Calculations on LuV₂ [P6/mmm, hexagonal] with PBEsol yield a volume per atom of 17.2 Å^3/atom.
Calculations on Ta5Rh [C2/m] with r²SCAN yield a volume per atom of 17.3 Å^3/atom.
Calculations on NaCl-type mercuric oxide (initially in the B1 phase) with MS-PBEl yield a volume per atom of 14.8 Å^3/atom. As measured, HgO (Imm2) has a volume of 16.13 Å³/atom (diffraction).
Calculations on NaSrZrBiO₆ [F4̄3m, cubic] with WC yield a volume per atom of 14.4 Å^3/atom.
Calculations on Hf₃Zr₃NiSb₂ [P6̄2m, hexagonal] with PET-OMat-S (machine-learned potential) yield a volume per atom of 21.1 Å^3/atom.
Calculations on Ag2CuNTe4 [I-4] with PBEsol yield a volume per atom of 24.4 Å^3/atom.
Calculations on Pt₄S [P4̄2₁c, tetragonal] with SevenNet-l3i5 (machine-learned potential) yield a volume per atom of 15.6 Å^3/atom.
With PBEsol, we obtain for Bi₂YS₄Cl [C2/m, monoclinic] (at 1.5 GPa) a volume per atom of 22.9 Å^3/atom.